{"compound": "AgCu2I2Br2", "space_group": "P-42m", "system": "2 + 2 superlattice", "method": "PBEsol", "density of states N(E) averaged over approximately EF ± 0.4 eV [states/eV per atom]": 0.774}
{"compound": "NbMoS4", "space_group": "R3m, no. 160", "system": "superlattice, 1/1 stacking", "method": "LDA", "remark": "doubtful: it includes the strain energy of another functional's geometry", "E_form [eV per atom]": -1.25}
{"compound": "Ta2VMn", "space_group": "P4/mmm, no. 123", "method": "SevenNet-0 (machine-learned potential)", "mean atomic volume [Å3/atom]": 14.9}
{"compound": "CaLaCu2Si2Ge2", "space_group": "Amm2, no. 38", "system": "superlattice, 1/1 stacking", "method": "WC", "density of states N(E) averaged over approximately EF ± 0.4 eV [states/eV per atom]": 0.324}
{"compound": "Li2TaNbO4", "space_group": "P-6m2, no. 187", "system": "superlattice, 1/1 stacking", "method": "HSE06", "theoretical band gap [eV]": 2.35}
{"compound": "Fe2Ni5Pd5", "space_group": "Pmmm, no. 47", "system": "superlattice, 1/1 stacking", "method": "PBEsol", "net magnetic moment μ [μB/atom]": 0.93}
{"compound": "Ga2TeSe", "system": "ultrathin sheet, bilayer, parallel stacking, Se above a hollow site", "method": "HSEsol", "theoretical band gap [eV]": 1.67}
{"compound": "HfScGa4", "space_group": "Pmma, no. 51", "system": "superlattice, 2/2 stacking", "method": "r2SCAN", "E_form [eV per atom]": -0.50}
{"compound": "LaScAl2O6", "space_group": "P4/mmm, no. 123", "system": "superlattice, 1/1 stacking", "method": "PBEsol", "CBM effective mass [m0]": 0.74}
{"compound": "Ti6GeSb", "space_group": "Amm2, no. 38", "system": "superlattice, 1/1 stacking", "method": "PET-OMat-S (machine-learned potential)", "E_form [eV per atom]": -0.37}
{"compound": "lutetium oxide bromide", "system": "ultrathin sheet", "method": "HSE06+D3", "theoretical band gap [eV]": 5.16}
{"compound": "elemental gallium", "space_group": "Cmcm, no. 63", "measured": "volume 18.68 Å³/atom (257 K, diffraction)", "method": "r2SCAN", "mean atomic volume [Å3/atom]": 18.1}
{"compound": "Zn2GaAl", "space_group": "C2/m, no. 12", "method": "r2SCAN", "density of states N(E) averaged over approximately EF ± 0.4 eV [states/eV per atom]": 0.289}
{"compound": "silicon(IV) sulfide", "system": "ultrathin sheet, bilayer, one layer rotated by 180°, S directly above S", "method": "r2SCAN+D4", "ionization potential (IP) [eV]": 6.71}
{"compound": "PtZn3", "space_group": "I4/mmm, no. 139", "method": "PBEsol", "reflectance at 589 nm [%]": 52.32, "refractive index n (λ = 589 nm)": 3.232, "Im(ñ) at 589 nm": 3.034, "refractive index n (λ = 193 nm)": 1.226, "Im(ñ) at 193 nm": 2.115}
{"compound": "CaMgSn2O6", "space_group": "C2/m, no. 12", "system": "superlattice, 2/2 stacking", "method": "SevenNet-0+D3(BJ) (machine-learned potential)", "E_form [eV per atom]": -2.25}